[r²SCAN+D3(BJ)] fluorite-type Br2Sr: atomic volume = 33.2 Å3/atom [measured: Br2Sr (P4/n): volume 32.08 Å³/atom (diffraction)]
[HISS] CuIn2 (Fm-3m): atomic volume = 21.0 Å3/atom
[DFT-PBEsol] Cu2Sb-type AlGeMn, ε_[001] = +2%, uniaxial: atomic volume = 14.5 Å3/atom [measured: unstrained AlGeMn (P4/nmm): volume 15.15 Å³/atom (diffraction)]
[DFT-PBEsol] MgSe3Sr2 (P-3m1): atomic volume = 26.4 Å3/atom
[DFT-HSE06] AlInTe4Zn (I-4): atomic volume = 32.9 Å3/atom
[PBEsol+D3(BJ)] As3Cs2K2Mg4Sb (I4mm): atomic volume = 28.2 Å3/atom
[DFT (LDA)] CsCl-type RuV: atomic volume = 12.8 Å3/atom [measured: volume 13.37 Å³/atom (diffraction)]
[DFT-PBEsol] ordered Sn0.125Si0.375Ge0.5 (R3m): atomic volume = 23.0 Å3/atom
[PET-OMAD-S (machine-learned potential)] AlCoCuNb (F-43m): atomic volume = 13.2 Å3/atom
[r²SCAN+D3(BJ)] monoclinic wolframite NbO4Sc, +3% (001) biaxial strain: atomic volume = 11.9 Å3/atom
[DFT-r2SCAN] HgS2Te4Zn5 (P3m1): atomic volume = 26.5 Å3/atom
[DFT-HSE06] Mg2Sc2Ni (I4/mmm), +1% biaxial strain in the (001) plane: atomic volume = 20.3 Å3/atom